DFT results

Task: estimate the r2SCAN meta-GGA result for CrPt₂Pd (P4/mmm, No. 123).
Answer: electronic DOS in a window of about ±0.4 eV centered on the Fermi energy 1.151 states/eV per atom, spin polarization P close to the Fermi level 42.70 %, largest normal-mode wavenumber at the simulation cell's Brillouin-zone center 232.9 cm⁻¹ and largest local spin magnetic moment μ_spin 3.245 μ_B

Task: estimate the DFT-LDA result for PCl₂Br (P1, No. 1).
Answer: static dielectric constant 6

Task: estimate the PET-OMat-S (machine-learned potential) result for Fe3CoNi2Zn2N2 (Fmmm).
Answer: E_f -0.2 eV atom⁻¹

Task: estimate the GFN1-xTB (tight binding) result for 3C-SiC (F-43m) (+0.5% biaxial strain in the (111) plane).
Answer: mean atomic volume 11 Å3/atom
When unstrained SiC (F-43m) is measured, the volume is 10.35 Å³/atom (diffraction).

Q: What does HISS give for CuAl₅ (P6̄2m, No. 189)?
A: The electronic DOS in a window of about ±0.2 eV centered on the Fermi energy is 0.307 states/eV per atom.

Q: What does HSE06 hybrid DFT give for Ag₂CdSnTe₄ (I4̄2m, No. 121)?
A: The calculated energy band gap is 0.6 eV.

Q: What does AFQMC give for H3OI (R3m)?
A: The cohesive energy is 2.927 eV atom⁻¹.

Q: What does DFT (PBEsol) give for Y₄Fe₄B₃C (I4mm, No. 107) (remark: doubtful: it relaxed to a cell whose proportions differ from the given one's by over 8%)?
A: The E_f is -0.4 eV atom⁻¹.